First-principles data

formula & space group & system & theory & remark & result & lab value \\
\hline
rock-salt PbTe & Fm-3m & (001) surface, 16.4 Å film & DFT (LDA) & doubtful: it includes the strain energy of another functional's geometry & specific surface energy 0.29 J/m² & - \\
hexagonal Ta5NbN6 & No. 189 & (10-10)-oriented surface, 13.5 Å film & DFT (PBEsol) & - & mean density of states in a window of roughly ±0.2 eV centred on EF 0.372 states/eV per atom & - \\
monoclinic ordered MnSi0.5Ge0.5 & No. 4 & - & CHGNet 0.3.0 (machine-learned potential) & - & cell volume per atom 12.3 Å³ per atom & - \\
orthorhombic InS & No. 58 & (010)-oriented surface, 21.4 Å film & DFT (PBE) & - & specific surface energy 0.76 J/m² & - \\
hexagonal Mg2Ni & P6222 & - & DFT (r2SCAN) & - & mean density of states in a window of roughly ±0.4 eV centred on EF 0.477 states/eV per atom & - \\
Ge5Si3 & P3m1 & Al substituting for Ge (site 3 of 5), 5% Al & DFT (r2SCAN) & - & a-axis length 3.933 Å; cell length c 12.97 Å; mean dopant–neighbour distance over the 4 closest atoms 2.434 Å; ΔV/V (per-atom volumes) 0.260 % & - \\
orthorhombic Hf2ZrC3 & No. 71 & (001)-oriented surface, 14.6 Å film & DFT (PBE) & doubtful: it includes the strain energy of another functional's geometry & specific surface energy 3.71 J/m² & - \\
Pt3Ni5Si8 & Cm & - & DFT (PBE) & - & mean density of states in a window of roughly ±0.4 eV centred on EF 0.314 states/eV per atom & - \\
MoPt2-type VNi2 & - & (010)-oriented surface, 8.8 Å film & DFT (PBEsol) & - & electron work function 4.62 eV & - \\
tetragonal PbSbO2Br & No. 107 & (100)-oriented surface, 7.9 Å film & hybrid DFT (HSE06) & - & calculated band gap 2.76 eV & bulk PbSbO2Br (alloy, I4/mmm): band gap 2.67 eV (UV/Vis diffuse reflectance) \\
L10 PdPt & No. 123 & (101)-oriented surface, 11.2 Å film & r²SCAN+D3(BJ)-ATM & - & electron work function 5.47 eV & - \\
monoclinic NiCu5 & No. 12 & (100)-oriented surface, 11.4 Å film & DFT (PBE) & - & electron work function 4.49 eV & - \\
monoclinic WMoS2Te2 & No. 8 & two-dimensional structure, 2 layers & HSE06@PBE & doubtful & EA 2.87 eV & - \\
tetragonal RbMg2AsSe & No. 119 & neutral missing As atom, under -1% of biaxial strain in the (001) plane (on the ordered crystal's own axes), 25-atom cell & AM05 & doubtful & total magnetic moment per cell 0.309 μ_B; highest spin moment of any atom 0.014 μ_B & - \\
monoclinic ordered W0.5Mo0.5Si2 & No. 12 & neutral missing Si atom (next to 3 Mo, 5 Si and 2 W), 36-atom cell, from the pure elements & WC & doubtful: it includes the strain energy of another functional's geometry & E_f 2.92 eV & - \\
hexagonal WSiC2 & No. 186 & - & r²SCAN+rVV10 & - & mean density of states in a window of roughly ±0.4 eV centred on EF 0.370 states/eV per atom & - \\